post-perovskite MgGeO3 (space group Cmcm), -2% biaxial strain in the (100) plane / PET-OMAD-S (machine-learned potential) / volume per atom: 8.8 Å3/atom [lab value: unstrained MgGeO3 (C2/c): volume 10.88 Å³/atom (293 K, diffraction)]
C₂H₃AgClN (space group P2₁/m, No. 11), under 0.5 GPa / r²SCAN+D3(BJ) (remark: doubtful) / directionally averaged hole effective mass (harmonic mean): 2.178 mₑ
Ca6HfS8 (space group Fm-3m) / WC (remark: doubtful: it includes the strain energy of another functional's geometry) / E_form: -2.23 eV per atom
Al₃YB₄O₁₂ (space group R32, No. 155), under 16 GPa / GW (G0W0 from r²SCAN) / theoretical smallest direct gap: 8.669 eV [lab value: Al3YB4O12 (R32) at ambient pressure: optical gap 7.29 eV (vacuum-ultraviolet transmission cutoff)]
SnTi₇ (space group I4/mmm, No. 139) / MACE-MPA-0 (machine-learned potential) / volume per atom: 17.6 Å3/atom
FeZnPb2O6 (space group R3), +3% uniaxial strain along [0001], other dimensions held / HSE06 hybrid DFT / net magnetization: 0.40 μB per atom
Sr₂CdPBi (space group Cmc2₁, No. 36) / HSE06 hybrid DFT / theoretical smallest direct gap: 0.841 eV / median ħω of optical transitions: 3.619 eV
Nb4Mo8IrRh3 (space group Cm), +1.5% biaxial strain in the (001) plane / DFT (PBEsol) / density of states within about 0.4 eV of the Fermi energy: 1.111 states/eV per atom / strain-induced change in total energy: 11.30 meV/atom / mean in-plane stress σ∥ (positive = tensile): 7.536 GPa
C₅FeO₅ (space group C2/c, No. 15), under 0.5 GPa / HSE06+D3 / theoretical smallest direct gap: 4.894 eV
C₂HgN₂ (space group I4̄2d, No. 122) / optB88-vdW / directionally averaged hole effective mass (harmonic mean): 2.148 mₑ
Zr₆CBi (space group R3̄, No. 148) / HISS / B0: 119 GPa
wurtzite boron phosphide, shear strain of +4.5% between the [11̄00] and [112̄0] directions / r2SCAN meta-GGA / directionally averaged hole effective mass (harmonic mean): 0.343 mₑ / strain-induced change in total energy: 13.73 meV/atom / shear stress: 8.395 GPa